Calculated properties

Calculations on InGaO$_3$ [R32] with r²SCAN yield a volume of 11.2 Å³ per atom. In the lab, InGaO3 (P63/mmc) shows a volume of 11.42 Å³/atom (diffraction).
Calculations on CoRu$_2$ [P$\bar{3}$m1] with r²SCAN yield a magnetic moment of 0.56 μB per atom.
With MACE-MPA-0+D3(BJ) (machine-learned potential), we obtain for AlGaScN$_3$ [P3m1] (remark: without LO-TO splitting) a highest zone-center phonon of 689 cm⁻¹.
Calculations on a sheet of Hf2SSe3 with HSE03 yield an ionization energy of 6.00 eV.
Calculations on Al$_6$NP$_2$As$_3$ [P3m1] with SCAN yield a volume of 19.8 Å³ per atom.
With PBEsol, we obtain for PdCs$_2$F$_6$ [Fm$\bar{3}$m] an electron effective mass of 3.14 electron masses.
With PBEsol, we obtain for CdSn$_2$Te$_3$ [P$\bar{3}$m1] a volume of 30.0 Å³ per atom.
Calculations on mercuric fluoride (HgF$_2$) [P4$_2$/mnm] with PBE+D4 yield a theoretical band gap of 0.88 eV.
With LDA, we obtain for MgGe$_3$O$_4$ [P4mm] a theoretical band gap of 0.91 eV.
Calculations on Ga$_2$NAs [P3m1] with MACE-MPA-0 (machine-learned potential) yield a volume of 17.3 Å³ per atom.
Calculations on Cs4BiNbI12 [R-3m] with r²SCAN yield a volume of 47.0 Å³ per atom.
Calculations on Mo$_2$HfN$_3$ [Immm] with PBEsol yield a volume of 10.6 Å³ per atom.
With PBE, we obtain for a freestanding sheet of NbTaS$_2$Se$_2$ (ε = +2% along the shortest lattice translation, zero transverse strain) a density of states within about 0.2 eV of the Fermi level of 0.517 states/eV per atom.
Calculations on In4P2AsSb [Amm2] with GFN1-xTB (tight binding) yield a volume of 28.6 Å³ per atom.
With PBE, we obtain for SnSi2O6 [C2] (remark: doubtful) a hole mass (harmonic mean over directions) of 3.123 m_e.
With PET-OMat-S (machine-learned potential), we obtain for MnGaTe2I [P2/m] a formation energy of -0.08 eV per atom.
With HSE06, we obtain for CdZn3S2Se2 [R3m] (+1.2% biaxial strain in the (11-20) plane) a theoretical band gap of 2.24 eV.
With PBEsol, we obtain for pyrochlore lutetium titanate [Fd$\bar{3}$m] a density of 7.490 g/cm³, a mean distance to the nearest neighbour of 2.002 Å, a lattice constant a of 9.963 Å and a mean distance from the Ti site to its 6 nearest neighbours of 1.944 Å. As measured, it has a density of 7290 kg/m³ and a = 10.026 Å (X-ray diffraction).
Calculations on CuNi [Pm$\bar{3}$m] with EAM (force field) (remark: without LO-TO splitting) yield a highest zone-center phonon of 236 cm⁻¹.
Calculations on a freestanding sheet of SnTiSe$_2$Te$_2$ with r²SCAN yield a lattice constant a of 3.766 Å, a lattice constant b of 6.872 Å, a mean distance to the nearest neighbour of 2.671 Å and a height between the outermost atoms of 3.412 Å.
Calculations on Ni$_2$PI [Pmn2$_1$] with SevenNet-l3i5 (machine-learned potential) yield a shear modulus (Hill average) of 18.26 GPa, a Young's modulus (Hill average) of 50.57 GPa, a Poisson's ratio (Hill average) of 0.385, a longitudinal speed of sound in a polycrystal of 3.939 km/s, a transverse speed of sound in a polycrystal of 1.704 km/s and an elastic Debye temperature of 218.0 K.
With PBEsol, we obtain for GaSb [I-4m2] (-2.25% uniaxial strain along [110], other dimensions held) (remark: without LO-TO splitting) a highest zone-center phonon of 160 cm⁻¹. Experimentally, GaSb (F-43m) has a highest zone-centre phonon of 226 cm⁻¹ (by Raman scattering, on a bulk sample).
Calculations on GaInP$_2$ [P3m1] (-2% axial strain in the [1$\bar{1}$00] direction) with PBE yield a lattice constant a of 3.999 Å, a lattice constant c of 19.99 Å, a density of 4.378 g/cm³, a mean distance to the nearest neighbour of 2.441 Å, a shortest distance from Ga to its first shell of neighbours of 2.375 Å and a longest distance from Ga to its first shell of neighbours of 2.450 Å.
Calculations on CoTi [Pm$\bar{3}$m] (under 8 GPa) with PET-OMat-S (machine-learned potential) yield a volume of 12.6 Å³ per atom.